DFT results

| compound | space group | system | observed | functional | remark | result |
|---|---|---|---|---|---|---|
| Zr2InN | P63/mmc | - | a = 3.27, c = 14.83 Å (MAX phase), density 7.53 g/cm³ (hexagonal, X-ray density) | DFT (r2SCAN) | - | unit-cell edge length a 3.292 Å; lattice parameter c 14.90 Å; volumetric mass density 7.395 g cm⁻³; avg. NN distance r_NN 2.486 Å; d_min(N–first shell) 2.275 Å; longest N bond length in the first coordination shell 2.275 Å |
| tetragonal intermetallic CoPt4Ni | P4/mmm | - | - | MACE-MPA-0 (machine-learned potential) | - | G_Hill 86.62 GPa; E_Hill 232.4 GPa; elastic modulus C11 398.9 GPa; elastic modulus C12 150.1 GPa; elastic modulus C13 199.0 GPa; elastic modulus C33 308.8 GPa |
| rhombohedral Sc2S3 (discandium trisulfide) | R-3c | +1.6% biaxial strain in the (11-20) plane | unstrained Sc2S3 (Fddd): band gap 2.8 eV | EV93 | - | calculated energy gap 1.8 eV |
| cubic As1 Ba2 La1 O6 | Fm-3m | - | - | DFT-LDA | doubtful: it includes the strain energy of another functional's geometry | E_f -2.9 eV atom⁻¹ |
| monoclinic Br1 Cl1 I1 Rh1 | C2 | - | - | r2SCAN+D3(BJ) | - | hole effective mass (harmonic mean over directions) 2.614 mₑ; highest zone-center phonon frequency of the computed cell 290.8 cm⁻¹; alloy formation enthalpy from the C2/m parent compounds RhClI2 and RhClBr2 6.121 meV/atom |
| orthorhombic barium gallium silicide (Ba2GaSi3) | Pmm2 | - | - | r2SCAN+SOC | - | E_f -0.5 eV atom⁻¹ |
| monoclinic Li2PbO3 (lithium metaplumbate) | C2/c | - | - | DFT (PBEsol) | - | mean atomic volume 13 Å^3/atom |
| orthorhombic Au3 Ca6 Pd2 Sb1 | Immm | - | - | hybrid DFT (HSE06) | - | speed of sound (longitudinal, polycrystalline) 3.366 km s⁻¹; polycrystalline transverse sound velocity 1.756 km s⁻¹; elastic Debye temperature θ_D 201.7 K |
| rhombohedral magnesium bismuth nitride (Mg2BiN) | R-3m | - | - | PET-OMat-S (machine-learned potential) | - | elastic modulus C44 7.33 GPa; ν_H 0.328 |
| Y2Zn6In | P-3m1 | - | - | HISS | - | density of states within about 0.2 eV of the Fermi energy 0.469 states/eV per atom |
| orthorhombic BiInO3 (bismuth indate) | Pna21 | - | BiInO3 (Pnma): static permittivity 45 (film, impedance analyser) | DFT (r2SCAN) | - | static dielectric constant ε_0 44 |
| orthorhombic magnesium tin sulfide (Mg4SnS5) | Immm | - | - | DFT (PBEsol) | - | E_f -1.2 eV atom⁻¹ |